According to r2SCAN, Hf3ZrO8 (space group Pmm2) has an a-axis lattice constant of 3.583 angstrom, a b lattice parameter of 7.165 angstrom and a c of 5.209 angstrom.
At the PBEsol level, FeAsS (space group P21/c) shows an a-axis lattice constant of 5.655 angstrom, a b lattice parameter of 5.587 angstrom, a c of 5.678 angstrom and an angle β between the conventional lattice vectors a and c of 112.2 °. Experimentally, it has a = 5.761, b = 5.684, c = 5.767 Å (single crystal, 298 K, single-crystal X-ray diffraction, on the paper's own axes).
At the PBE level, Cd5SeTe4 (space group R3m) shows an a-axis lattice constant of 4.624 angstrom and a c of 56.55 angstrom.
At the r2SCAN level, the Si_Al defect in TiSi2-type RuAl2 (3.12% Si substitution) shows an a-axis lattice constant of 4.700 angstrom, a b lattice parameter of 7.978 angstrom, a c of 8.778 angstrom, an average of the 10 shortest interatomic distances from the doping site of 2.613 angstrom and a change in average atomic volume of -0.211 %.
At the PBE+D3(BJ) level, TaPtAs2Br2 (space group Pm, monoclinic) shows an a-axis lattice constant of 5.912 angstrom, a b lattice parameter of 3.261 angstrom, a c of 7.462 angstrom, a D_calc of 8.512 g/cm3, an avg. NN distance rNN of 2.578 angstrom and an angle β between the conventional lattice vectors a and c of 111.6 °.
At the PBEsol level, the Nb_Ta defect in Ta3Pb (space group Pm-3n, cubic) (16.7% Nb substitution) shows an a-axis lattice constant of 5.309 angstrom, an average of the 14 shortest interatomic distances from the doping site of 3.089 angstrom and a change in average atomic volume of -0.026 %.
At the PBEsol level, the Ge_Sb defect in Na2Mn2AsSb (space group P4mm, tetragonal) (1/4 substitution) (remark: not the ground state) shows an a-axis lattice constant of 3.910 angstrom, a c of 7.489 angstrom, an average of the 4 shortest interatomic distances from the doping site of 2.405 angstrom and a change in average atomic volume of -1.073 %.
According to PBE, LiLaVO4 (space group P4/nmm) has an a-axis lattice constant of 3.795 angstrom, a c of 11.68 angstrom, a D_calc of 5.150 g/cm3, an avg. NN distance rNN of 2.025 angstrom and a shortest interatomic distance of 1.750 angstrom.
According to PBEsol, O substituting for N (site 4 of 4) in ScInN2 (space group P2/m) (1 in 12) has an a-axis lattice constant of 5.586 angstrom, a b lattice parameter of 3.232 angstrom, a c of 7.916 angstrom, an average of the 6 shortest interatomic distances from the doping site of 2.319 angstrom and a change in average atomic volume of 0.252 %.
At the PBEsol level, the Ge_Sb defect (next to 2 Ga and 2 In) in InGaAlSb3 (space group Imm2, orthorhombic) (16.7% Ge substitution) shows an a-axis lattice constant of 4.353 angstrom, a b lattice parameter of 4.325 angstrom, a c of 18.90 angstrom, an average of the 4 shortest interatomic distances from the doping site of 2.551 angstrom and a change in average atomic volume of -3.626 %.
At the PBE level, Li2Mg3As2S (space group P4/mmm) shows an a-axis lattice constant of 3.862 angstrom and a c of 9.751 angstrom.
According to PBEsol, the Nb_Zr defect in ZrWC2 (space group R-3m, rhombohedral) (1/7 substitution) has an a-axis lattice constant of 3.163 angstrom, a c of 15.49 angstrom, an average of the 6 shortest interatomic distances from the doping site of 2.258 angstrom and a change in average atomic volume of -0.911 %.
According to PBE, ZnSiN2 (space group P3m1, trigonal) has an a-axis lattice constant of 3.073 angstrom and a c of 5.271 angstrom.
At the PBE level, ordered Hf0.5Zr0.5Si (space group P21/m, monoclinic) shows an a-axis lattice constant of 5.286 angstrom, a b lattice parameter of 3.798 angstrom, a c of 6.961 angstrom, a D_calc of 7.745 g/cm3, an avg. NN distance rNN of 2.601 angstrom and an angle β between the conventional lattice vectors a and c of 90.16 °.
At the r2SCAN level, the C_N defect in layered hexagonal AlN (space group P63/mmc, hexagonal) (1/24 substitution) shows an a-axis lattice constant of 3.295 angstrom, a c of 4.154 angstrom, an average of the 5 shortest interatomic distances from the doping site of 2.014 angstrom and a change in average atomic volume of 0.832 %.
At the PBE+D3(BJ) level, TlGaTeS (space group R3m) shows an a-axis lattice constant of 3.967 angstrom, a c of 24.59 angstrom, a D_calc of 6.448 g/cm3, an avg. NN distance rNN of 2.604 angstrom and a mean layer spacing of 8.198 angstrom.